Q: What does WC give for ordered NiS0.5Se0.5 (R-3m, No. 166)?
A: The formation energy per atom is -0.26 eV atom⁻¹.

Q: What does DFT (LDA) give for WMoO4 (P-3m1) (remark: doubtful: it includes the strain energy of another functional's geometry)?
A: The formation energy per atom is -2.34 eV atom⁻¹.

Task: estimate the DFT (LDA) result for CdF2 (P42/mnm, No. 136).
Answer: formation energy per atom -2.28 eV atom⁻¹
In experiments on CdF2 (Fm-3m), the formation enthalpy is -700.4 kJ/mol (298 K, fluorine bomb calorimetry).

Task: estimate the revPBE result for Cr2P (I41/amd) (remark: doubtful: it includes the strain energy of another functional's geometry).
Answer: formation energy per atom 0.32 eV atom⁻¹

Q: What does DFT (LDA) give for SnPtS4 (P2/m, No. 10) (remark: doubtful: it includes the strain energy of another functional's geometry)?
A: The formation energy per atom is -0.55 eV atom⁻¹.

Task: estimate the DFT-PBE result for ZrWMo2Si4 (Pmm2).
Answer: formation energy per atom -0.22 eV atom⁻¹

Task: estimate the PBE+D3(BJ) result for InAlPAs (P3m1, No. 156).
Answer: formation energy per atom -0.29 eV atom⁻¹

Task: estimate the SevenNet-l3i5+D3(BJ) (machine-learned potential) result for AlInGa2O6 (P-3m1, No. 164).
Answer: formation energy per atom -2.05 eV atom⁻¹

Q: What does DFT-PBE give for NaNbO3 (P4mm) (remark: doubtful: it includes the strain energy of another functional's geometry)?
A: The formation energy per atom is -2.47 eV atom⁻¹.
As measured, NaNbO3 (rhombic, Pbcm) has a formation enthalpy of -1325 kJ/mol (298 K).

Task: estimate the DFT-PBE result for TaTiN2 (Imm2, No. 44).
Answer: formation energy per atom -1.25 eV atom⁻¹

Task: estimate the DFT-PBE result for Mn3Sn (I4/mmm, No. 139).
Answer: formation energy per atom 0.04 eV atom⁻¹

Q: What does MACE-MPA-0 (machine-learned potential) give for InGaPAs (Pm)?
A: The formation energy per atom is -0.29 eV atom⁻¹.

Q: What does SevenNet-l3i5 (machine-learned potential) give for TiO2-II (Pbcn, No. 60)?
A: The formation energy per atom is -3.02 eV atom⁻¹.
In experiments on TiO2 (P42/mnm), the formation enthalpy is -943.9 kJ/mol, or -3.261 eV/atom (298 K, CODATA review of thermochemical data).

Task: estimate the PET-OMAD-S (machine-learned potential) result for VMo3C2 (Pc, No. 7).
Answer: formation energy per atom -0.30 eV atom⁻¹

Q: What does MACE-MPA-0 (machine-learned potential) give for PdFe3 (R-3m, No. 166)?
A: The formation energy per atom is 0.10 eV atom⁻¹.

Q: What does DFT (LDA) give for MnFePtNi (P4mm, No. 99) (remark: doubtful: it relaxed to a cell whose proportions differ from the given one's by over 8%)?
A: The formation energy per atom is 0.01 eV atom⁻¹.